[DFT-r2SCAN] ZnHgSTe [P3m1], (11-20) surface, 8.6 Å film: average nearest-neighbor distance = 2.416 Å, film thickness (nucleus to nucleus) = 6.943 Å, closest atom–atom distance = 2.243 Å
[r²SCAN+D3(BJ)] SbPO4 (antimony phosphate) [P2_1/m], two-dimensional crystal, 1-layer slab: average electron effective mass = 2.20 m_0
[DFT-PBEsol] C3GeSi4 [P-43m], neutral carbon vacancy, 32 atoms per supercell: average outward breathing displacement of the defect's nearest neighbours = 0.081 Å, largest displacement of a host atom = 0.425 Å
[r²SCAN+rVV10] tetragonal barium peroxide(001) slab, thickness t = 6.9 Å: surface energy per unit area = 0.46 J/m²
[MS2] B3N2P [P3m1] (remark: doubtful: it includes the strain energy of another functional's geometry): enthalpy of formation = -0.51 eV per atom
[DFT-PBE] CsCl-type iron rhodium: net magnetization = 2.11 μB/atom; vs experimental value: saturation moment per atom = 1.85 μB (CsCl-type, polycrystal, 52.0 at.% Rh; high-temperature ferromagnetic phase, extrapolated to 0 K, magnetization)
[DFT-PBE] GeSi5 [Imm2], (100) surface, 7.8 Å film, hydrogen-capped: IP = 4.73 eV
[DFT-PBE] H2LiN [Fddd], silicon on the nitrogen site, doped with 12.5% silicon: total magnetic moment per cell = 1 μB, largest on-site spin moment = 0.245 μB
[DFT-PBE] CrB-type strontium monosilicide [Cmcm]: atomic volume = 27.8 Å³ per atom; vs experimental value: volume = 27.64 Å³/atom (diffraction)
[PBE0@PBE] NbO5Sb [Cc], neutral niobium vacancy, 28 atoms per supercell (remark: doubtful): calculated largest spacing between adjacent energy levels near the Fermi level = 2.209 eV
[DFT-PBE] CNTi2 [I4_1/amd]: density of states N(E) averaged over approximately E_F ± 0.4 eV = 0.311 states/eV per atom
[DFT (LDA)] Al4Ti(001) slab [Immm], thickness t = 21.1 Å: work function = 4.70 eV
[DFT-r2SCAN] ordered Al1.5Ga0.5O3 [Cm], neutral aluminum vacancy (site 1 of 3), 30 atoms per supercell: total magnetic moment per cell = 3 μB, largest on-site spin moment = 0.639 μB
[DFT-PBEsol] hexagonal rhenium diboride [P6_3/mmc], tungsten on the rhenium site, sublattice concentration 1/8: density of states N(E) averaged over approximately E_F ± 0.4 eV = 0.222 states/eV per atom
[HSE06@PBE] Br2Na4O(001) slab [I4/mmm], thickness t = 21.8 Å (remark: doubtful: the cell may not be fully relaxed): IP = 5.41 eV
[DFT-PBEsol] ordered ScAs0.25P0.75 [Pm-3m]: VRH shear modulus G = 64.27 GPa, aggregate Young's modulus Y (VRH) = 159.2 GPa, frequency of the highest optical mode at Γ in the computed cell = 312.8 1/cm, E_mix (ref. ScAs and ScP, both Fm-3m) = 8.845 meV per atom, Voigt-Reuss-Hill Poisson ratio ν_VRH = 0.239, isotropic aggregate V_P = 6.934 km s⁻¹
[PBEsol+U] Cu2WS4 (copper tungsten sulfide), arsenic on the sulfur site in a sheet, doped with 25% arsenic (remark: doubtful: the moment doesn't fit the electron count, so bands are partly filled on this k-mesh): total magnetic moment per cell = 0.673 μB, largest on-site spin moment = 0.123 μB
[PW91] ordered Sn0.125Si0.875 [P-43m], boron on the silicon site (next to 4 Si), sublattice concentration 1/28 (remark: doubtful: it includes the strain energy of another functional's geometry): substitution energy E_sub = 0.75 eV
[HSE06@PBE] GaNbO4 (gallium niobate) [C2/m], (100) slab, thickness t = 11.9 Å: calculated lowest direct band-gap energy E_dir = 5.441 eV
[DFT-PBE] AlMnNi(11-20) slab [P6_3/mmc], thickness t = 8.3 Å: work function = 4.72 eV
[DFT (LDA)] ordered Ga0.5In1.5O3 [R3], zirconium on the indium site (site 2 of 3), sublattice concentration 1/12: calculated largest spacing between adjacent energy levels near the Fermi level = 1.490 eV, calculated HOMO-LUMO gap = 0.000 eV
[DFT-r2SCAN] Cl3RbTl [Fm-3m]: atomic volume = 34.2 Å³ per atom
[DFT (LDA)] SnGe2 [P3m1], B substituting for Ge (next to 4 Ge), 1 in 16: substitution energy E_sub = 1.42 eV
[PET-MAD-S 1.6 (machine-learned potential)] rock-salt NaCl [Fm-3m], (110) surface, 15.8 Å film: surface energy per unit area = 0.39 J/m²; vs experimental value: NaCl (Fm-3m): surface energy = 0.3 J/m² (experimental)